DFT results

Formula  Symmetry  System  Method  Result  measured
GaAl3O6  R3  Si substituting for Al (site 1 of 3), 1 in 12  PBEsol  lattice parameter a 4.856 angstrom; c 13.11 angstrom; average distance from the impurity site to the 6 nearest atoms 1.836 angstrom; atomic volume change ΔΩ/Ω0 0.918 %  -
cubic Sc4Ir7Si6 (scandium iridium silicide)  Im-3m  -  r2SCAN  lattice parameter a 8.036 angstrom  -
Ta4NbC5  C2/m  -  r2SCAN  lattice parameter a 10.49 angstrom; lattice parameter b 3.161 angstrom; c 7.746 angstrom  -
trigonal TaWS3Se  P3m1  antimony-on-sulfur substitution (Sb_S) (site 3 of 6), 16.7% Sb  r²SCAN+D3(BJ)  lattice parameter a 3.254 angstrom; c 25.99 angstrom; average distance from the impurity site to the 3 nearest atoms 2.983 angstrom; atomic volume change ΔΩ/Ω0 2.881 %  -
Ni2In3  P-3m1  -  LDA  lattice parameter a 4.303 angstrom; c 5.235 angstrom; ρ_calc 9.135 g cm⁻³; average nearest-neighbor distance 2.593 angstrom; shortest interatomic distance 2.593 angstrom  a = 4.39, c = 5.3 Å (δ', D5_13)
trigonal ordered AlSe0.75S0.25  P3m1  germanium-on-aluminum substitution (Ge_Al) (site 4 of 4), 1 in 16  r²SCAN+D3(BJ)  lattice parameter a 3.691 angstrom; c 16.20 angstrom; average distance from the impurity site to the 4 nearest atoms 2.488 angstrom; atomic volume change ΔΩ/Ω0 -1.163 %  -
monoclinic BiSb3Te6  Cm  -  PBE+D3(BJ)  lattice parameter a 15.33 angstrom; lattice parameter b 4.263 angstrom; c 9.619 angstrom; ρ_calc 7.098 g cm⁻³; average nearest-neighbor distance 2.920 angstrom; β (conventional cell) 94.32 °  -
rhombohedral InAlO3 (indium aluminum oxide)  R32  nitrogen-on-oxygen substitution (N_O) (next to 2 Al and 2 In), 1 in 24  r2SCAN  lattice parameter a 5.200 angstrom; c 13.62 angstrom; average distance from the impurity site to the 4 nearest atoms 2.059 angstrom; atomic volume change ΔΩ/Ω0 0.533 %  -
orthorhombic ordered Mg0.125Zn0.875O  Amm2  -  PBEsol  lattice parameter a 3.224 angstrom; lattice parameter b 12.87 angstrom; c 9.081 angstrom  -
orthorhombic LaNi2Si2 (lanthanum nickel silicide)  Fmmm  -  PBEsol  lattice parameter a 5.753 angstrom; lattice parameter b 5.786 angstrom; c 9.541 angstrom; ρ_calc 6.535 g cm⁻³; average nearest-neighbor distance 2.487 angstrom; Si–neighbour distance averaged over the 5 closest atoms 2.368 angstrom  -
tetragonal RhCoAl2 intermetallic  P4/mmm  -  PBE  lattice parameter a 2.941 angstrom; c 5.826 angstrom  -
orthorhombic TiPtSi (titanium platinum silicide)  Pnma  -  PBE  lattice parameter a 6.373 angstrom; lattice parameter b 3.816 angstrom; c 7.397 angstrom; ρ_calc 10.01 g cm⁻³; average nearest-neighbor distance 2.485 angstrom; shortest interatomic distance 2.403 angstrom  a = 6.335, b = 3.801, c = 7.336 Å (powder XRD, on the paper's own axes)
trigonal ZrSiC2  P3m1  nitrogen-on-carbon substitution (N_C) (site 2 of 6), 1 in 24  PBEsol  lattice parameter a 3.281 angstrom; c 16.83 angstrom; average distance from the impurity site to the 4 nearest atoms 1.995 angstrom; atomic volume change ΔΩ/Ω0 -0.386 %  -
trigonal GeBi4Te7  P-3m1  arsenic-on-tellurium substitution (As_Te) (site 2 of 4), 14.3% As  rev-vdW-DF2  lattice parameter a 4.313 angstrom; c 23.49 angstrom; average distance from the impurity site to the 6 nearest atoms 3.026 angstrom; atomic volume change ΔΩ/Ω0 -5.444 %  -
CsCl-type TiZn  -  molybdenum-on-titanium substitution (Mo_Ti), 1 in 16  PBE  lattice parameter a 3.140 angstrom; average distance from the impurity site to the 8 nearest atoms 2.748 angstrom; atomic volume change ΔΩ/Ω0 -0.454 %  -
orthorhombic CsHClF  Ima2  sulfur-on-chlorine substitution (S_Cl), 1 in 8  PBEsol  lattice parameter a 8.416 angstrom; lattice parameter b 7.074 angstrom; c 6.454 angstrom; avg. dopant–NN distance 1.714 angstrom; atomic volume change ΔΩ/Ω0 -1.184 %  -